## hexagonal Mo<sub>3</sub>InTe<sub>3</sub> in P6<sub>3</sub>/m, -1.5% biaxial strain in the (0001) plane
DFT (LDA) results
volume: 23.2 A^3/atom

## orthorhombic Mg<sub>2</sub>CrSO<sub>8</sub> in Amm2
CHGNet 0.3.0 (machine-learned potential) results
volume: 12.0 A^3/atom

## tetragonal TaZrN in P4/nmm
PET-OMat-S (machine-learned potential) results
volume: 14.9 A^3/atom

## Cd4ZnO5 in R-3m
SevenNet-l3i5 (machine-learned potential) results
volume: 13.0 A^3/atom

## orthorhombic MgZn<sub>3</sub>O<sub>4</sub> in Amm2, -1.2% uniaxial strain along [010]
PET-MAD-S 1.6+D3(BJ) (machine-learned potential) results
volume: 11.6 A^3/atom

## tetragonal LaScGa<sub>2</sub>O<sub>6</sub> in I-42m
DFT-r2SCAN results
volume: 11.0 A^3/atom

## Pb2HfNbO6 in P4/mmm, -2% uniaxial strain along [100]
SevenNet-0 (machine-learned potential) results
volume: 14.0 A^3/atom

## trigonal Cd<sub>2</sub>OTe in P3m1
MACE-MPA-0 (machine-learned potential) results
volume: 25.3 A^3/atom

## tetragonal Ba<sub>2</sub>TiSnO<sub>6</sub> in P4/mmm, -1.2% uniaxial strain along [001]
rigid-ion Morse (force field) results
volume: 13.4 A^3/atom

## rhombohedral LaBi<sub>2</sub>FeO<sub>6</sub> in R3
DFT-PBE results
volume: 15.5 A^3/atom

## B1 ZrN, at 7.5 GPa
DFT-PBEsol results
volume: 11.5 A^3/atom
expt.: ZrN (Fm-3m) at ambient pressure: volume 11.99 Å³/atom (diffraction)

## rock-salt ScAs in Fm-3m
MACE-MPA-0 (machine-learned potential) results
volume: 20.7 A^3/atom
expt.: volume 20.39 Å³/atom (diffraction)